Computed values

Crystal, Symmetry, Case, experimental value, Functional, Result
ZrNbB4, No. 51, (2+2) SL, -, r2SCAN meta-GGA, density of states N(E) averaged over approximately EF ± 0.4 eV 0.257 states/eV per atom
Fe9Zn2Cd, No. 65, -, -, HSE06 hybrid DFT, density of states N(E) averaged over approximately EF ± 0.4 eV 0.413 states/eV per atom; degree of spin polarisation around EF -49.98 %; highest spin moment of any atom 3.050 Bohr magnetons
MnIn, No. 123, -, -, DFT (PBEsol), density of states N(E) averaged over approximately EF ± 0.4 eV 0.666 states/eV per atom; degree of spin polarisation around EF -26.75 %; maximum phonon frequency at Γ (simulation cell) 239.4 cm⁻¹; highest spin moment of any atom 2.890 Bohr magnetons
La3Y3InGa2Ge3, No. 5, -, -, DFT (PBEsol), density of states N(E) averaged over approximately EF ± 0.4 eV 0.745 states/eV per atom
PbSi7C2Ge6, No. 44, uniaxial strain ε = -0.8% along [001], -, BEEF-vdW, density of states N(E) averaged over approximately EF ± 0.4 eV 0.210 states/eV per atom
La4Pt2CuAg5, No. 42, -, -, HSE06 hybrid DFT, density of states N(E) averaged over approximately EF ± 0.4 eV 0.560 states/eV per atom
Hf2W3VC6, No. 156, -, -, AM05, density of states N(E) averaged over approximately EF ± 0.4 eV 0.408 states/eV per atom
Zr6Ti4MgAg, No. 139, -, -, r2SCAN+rVV10, density of states N(E) averaged over approximately EF ± 0.4 eV 1.074 states/eV per atom
ZrTaSi, No. 139, -, -, HSE06 hybrid DFT, density of states N(E) averaged over approximately EF ± 0.4 eV 0.392 states/eV per atom
ordered MgZn0.25Cd0.75In, No. 215, -, -, MS-PBEl, density of states N(E) averaged over approximately EF ± 0.4 eV 0.359 states/eV per atom
MnCoAl4, No. 123, -, -, HSE06 hybrid DFT, density of states N(E) averaged over approximately EF ± 0.4 eV 0.123 states/eV per atom; degree of spin polarisation around EF -30.70 %; highest spin moment of any atom 1.223 Bohr magnetons
TiNb3S8, No. 160, -, -, rVV10, density of states N(E) averaged over approximately EF ± 0.4 eV 0.630 states/eV per atom; degree of spin polarisation around EF 9.57 %; arithmetic mean of the Voigt and Reuss shear moduli 24.26 GPa; E_VRH 62.42 GPa; elastic stiffness constant C11 159.0 GPa; elastic stiffness constant C12 53.82 GPa
TaCo2B2, No. 69, -, -, optB86b-vdW, density of states N(E) averaged over approximately EF ± 0.4 eV 0.592 states/eV per atom
WO2, I4/mmm, -, -, HSE06 hybrid DFT, density of states N(E) averaged over approximately EF ± 0.4 eV 0.769 states/eV per atom
Ti4SiC3, No. 221, -, -, DFT (PBEsol), density of states N(E) averaged over approximately EF ± 0.4 eV 0.205 states/eV per atom; arithmetic mean of the Voigt and Reuss shear moduli 124.7 GPa; E_VRH 311.4 GPa; maximum phonon frequency at Γ (simulation cell) 643.6 cm⁻¹; mixing energy relative to TiC and TiSi in the Fm-3m structure 367.3 meV atom⁻¹; ν (Hill average) 0.248
LaAgZnGa2, No. 22, -, -, r2SCAN meta-GGA, density of states N(E) averaged over approximately EF ± 0.4 eV 0.384 states/eV per atom
Ba2NiPt2, P-3m1, -, -, r2SCAN meta-GGA, density of states N(E) averaged over approximately EF ± 0.4 eV 0.804 states/eV per atom; maximum phonon frequency at Γ (simulation cell) 213.1 cm⁻¹; mixing energy relative to Ba2Ni3 and Ba2Pt3 in the P-3m1 structure -50.56 meV atom⁻¹
RuTiAl, I4mm, -, -, r2SCAN-L, density of states N(E) averaged over approximately EF ± 0.4 eV 0.643 states/eV per atom; degree of spin polarisation around EF 13.75 %; highest spin moment of any atom 0.566 Bohr magnetons; mixing energy relative to RuAl2 and RuTi2 in the I4/mmm structure -45.55 meV atom⁻¹
hcp rhenium, -, -, -, SG4, density of states N(E) averaged over approximately EF ± 0.4 eV 0.843 states/eV per atom
Y2MnFe3Al4C2, No. 69, -, -, DFT (PBEsol), density of states N(E) averaged over approximately EF ± 0.4 eV 0.630 states/eV per atom; arithmetic mean of the Voigt and Reuss shear moduli 115.7 GPa; E_VRH 280.1 GPa; maximum phonon frequency at Γ (simulation cell) 728.2 cm⁻¹; mixing energy relative to YMn2Al2C and YFe2Al2C in the P4/mmm structure 2.829 meV atom⁻¹; ν (Hill average) 0.210
paramelaconite (Cu4O3), -, -, "ordered moment 0.46 μB (single crystal, for Cu, single-crystal neutron diffraction)", DFT-LDA, density of states N(E) averaged over approximately EF ± 0.4 eV 0.484 states/eV per atom; degree of spin polarisation around EF 1.93 %; highest spin moment of any atom 0.160 Bohr magnetons
Ca2Co4B4ON, No. 65, -, -, DFT-LDA, density of states N(E) averaged over approximately EF ± 0.4 eV 0.544 states/eV per atom
MnGaSn, No. 107, -, -, DFT-LDA, density of states N(E) averaged over approximately EF ± 0.4 eV 0.768 states/eV per atom; highest spin moment of any atom 2.936 Bohr magnetons
Ni2SnSb, No. 187, -, -, HISS+SOC, density of states N(E) averaged over approximately EF ± 0.4 eV 0.287 states/eV per atom